Simulation summary

r²SCAN+rVV10 predicts that PbI2 (plumbous iodide) (space group P21/c, No. 14) has a magnetization M of 0.00 μ_B/atom.

r²SCAN+D4 gives AgLaOSe (space group P4/nmm, No. 129) a heat of formation of -2.25 eV per atom.

r²SCAN+U+rVV10 gives Li7Fe2O2Cl9 (space group Immm) a mass per unit volume of 2.58 g/cm³ and an E_hull (compound itself excluded from the hull) of 20 meV/atom.

r²SCAN+rVV10 gives FeOCl-type zirconium chloronitride a mass per unit volume of 3.96 g/cm³, an E_hull (compound itself excluded from the hull) of 59 meV/atom and an E_coh of 6.16 eV per atom.

r²SCAN predicts that W9Ce2O27 (space group Cmmm, No. 65) has an average volume per atom of 13.5 Å^3/atom.

r²SCAN predicts that Fe7MnC (space group I4mm, No. 107) has a mass per unit volume of 7.45 g/cm³, an E_coh of 4.75 eV per atom and a D(EF) of 0.676 per eV per atom.

r²SCAN+rVV10 gives PaInF8 (space group P-4, No. 81) an average volume per atom of 11.9 Å^3/atom.

PBEsol gives LiEuS2 (space group R-3m) a f → unoccupied band transition energy within Hubbard-I of 7.5 eV.

r²SCAN+D4 gives NH4I3 (space group R3m, No. 160) a magnetization M of 0.00 μ_B/atom.

r²SCAN+rVV10 predicts that TcNbPbKO6 (space group F-43m, No. 216) has a heat of formation of -2.19 eV per atom.

HSE06 gives Tm2TeS2 (space group P-3m1, No. 164) (remark: 4f levels left out) a calculated smallest direct gap of 2.98 eV.

r²SCAN+D4 predicts that N2S3Br2 (space group P21, No. 4) has an average volume per atom of 23.6 Å^3/atom.

r²SCAN gives BiBaK (space group F-43m, No. 216) a mass per unit volume of 4.36 g/cm³ and an E_coh of 2.61 eV per atom.

r²SCAN+rVV10 predicts that NaAl(CO3)(OH)2 (space group Imma) has an average volume per atom of 9.6 Å^3/atom. When it is measured, the volume is 9.84 Å³/atom (diffraction).

PBE predicts that Zr3TaB6 (space group Amm2) has a heat of formation of -0.90 eV per atom.

r²SCAN+U predicts that CoAgF3 (space group R-3, No. 148) has a mass per unit volume of 5.35 g/cm³ and an E_hull (compound itself excluded from the hull) of 32 meV/atom.